r²SCAN run on LuAlO₃ [Imma] finished: crystallographic density D_x = 8.355 g/cc, mean nearest-neighbour (NN) spacing = 1.946 angstrom, cell length a = 5.167 angstrom, unit-cell edge length b = 7.409 angstrom, c-axis lattice parameter = 5.190 angstrom, mean distance d_avg of the 12 nearest atoms from the Lu site = 2.619 angstrom; vs observed: LuAlO3 (perovskite, Pnma): density = 8.34 g/cm³ (single crystal)
SevenNet-l3i5 (machine-learned potential) run on SnSb₂Se₂Te₂ [R3m] (remark: doubtful: it includes the strain energy of another functional's geometry) finished: formation energy = -0.24 eV per atom
PBEsol+D3 run on trigonal Te [P3221], -0.8% uniaxial strain along [11-20] finished: softest optical mode frequency at q = 0 (negative if unstable) = 70.78 cm-1
GGA-PBEsol run on cubic perovskite CsMgF₃ finished: VRH Poisson's ratio = 0.257, longitudinal sound speed in the polycrystalline material = 5.105 km/s, polycrystalline shear wave velocity = 2.919 km/s, Debye characteristic temperature from elastic data = 394.9 K
r²SCAN run on famatinite (Cu₃SbS₄), ε_biax = +0.75% in the (001) plane finished: strain energy per atom = 0.524 meV per atom, average in-plane stress (tensile positive) = 0.603 GPa
r²SCAN run on Ga₂AlPAs₂ [P3m1] (remark: doubtful: it includes the strain energy of another functional's geometry) finished: formation energy = -0.53 eV per atom
WC run on PbSnS₂, ultrathin sheet, +0.75% in-plane biaxial strain finished: calculated E_g = 1.43 eV
GGA-PBEsol run on HgZn₃S₂Se₂ [P3m1] finished: hole eff. mass (directional harmonic avg.) = 0.229 mₑ, VRH shear modulus G = 25.51 GPa, isotropic Young's modulus in the Voigt–Reuss–Hill (VRH) scheme = 67.82 GPa, elastic stiffness c11 = 99.89 GPa, elastic stiffness c12 = 51.15 GPa
GGA-PBE run on δ-MoN [P6₃mc], uniaxially strained by -4.5% along [0001] finished: calculated E_g = 0.00 eV; vs observed: unstrained MoN (P63mc): band gap = 0 eV (a metal, no gap)
GGA-PBEsol run on ZnCdO₂ [P4/mmm] finished: cell length a = 3.205 angstrom, c-axis lattice parameter = 4.518 angstrom, crystallographic density D_x = 7.505 g/cc, mean nearest-neighbour (NN) spacing = 2.259 angstrom, min. O–1NN distance = 2.259 angstrom, longest O–neighbour distance in the first coordination sphere = 2.267 angstrom
revPBE run on MnNiSb [F-43m], same cell size and shape as MnPtSb finished: net magnetic moment μ = 1.37 μ_B/atom; vs observed: unstrained MnNiSb (F-43m): saturation moment per atom = 1.283 μB
r²SCAN run on TiSi2GeO8 [P-1], at 12 GPa finished: calculated direct band gap = 2.254 eV
GGA-PBE run on Cr₇Hg₄Zn₂Al₂ [Fd-3m] finished: max. atomic spin moment m_s = 3.330 μB
GGA-PBEsol run on rock-salt NbC [Fm-3m], at 1.5 GPa (remark: without LO-TO splitting) finished: highest optical phonon frequency at Γ = 550 cm-1; vs observed: NbC (Fm-3m) at ambient pressure: zone-centre TO phonon = 17 THz (zone-centre optical mode, TO and LO not distinguished)
r²SCAN run on HgZnSTe [R3m], at 2 GPa (remark: doubtful: the gap is so narrow that the bands may be crossed or inverted) finished: calculated direct band gap = 0.126 eV
GFN1-xTB (tight binding) run on wurtzite SiGe [P6₃mc] finished: VRH shear modulus G = 37.97 GPa, isotropic Young's modulus in the Voigt–Reuss–Hill (VRH) scheme = 97.61 GPa, ΔE relative to P3m1 = -4.57 meV per atom
GGA-PBE run on TaNb2N3 [Cmcm], Cmcm order with 33% unlike pairs finished: formation energy = -1.12 eV per atom
GGA-PBEsol run on Ga3AlSb4 [Pmm2], -0.75% uniaxial strain along [010] finished: calculated E_g = 0.29 eV
r²SCAN run on B2 YRh, under 4 GPa (remark: without LO-TO splitting) finished: highest optical phonon frequency at Γ = 156 cm-1
Tersoff (force field) run on GeSi₇ [P-43m], ε_biax = -1.5% in the (001) plane (remark: without LO-TO splitting) finished: highest optical phonon frequency at Γ = 540 cm-1
SevenNet-l3i5 (machine-learned potential) run on LaZn₂B [P6₂22] finished: softest optical mode frequency at q = 0 (negative if unstable) = -30.34 cm-1
LDA run on TaW₂Mo₂C₅ [P-6m2], ordered P-6m2 structure with 7% unlike-atom pairs (remark: doubtful: it includes the strain energy of another functional's geometry) finished: formation energy = -0.29 eV per atom
r2SCAN+rVV10 run on Be3CuO4 [Amm2] (remark: doubtful: it includes the strain energy of another functional's geometry) finished: formation energy = -2.27 eV per atom
RPBE run on FeCoSi₄ [R-3m], under 15 GPa finished: density of electronic states g(E) within roughly 0.2 eV on either side of the Fermi level = 0.538 states/eV per atom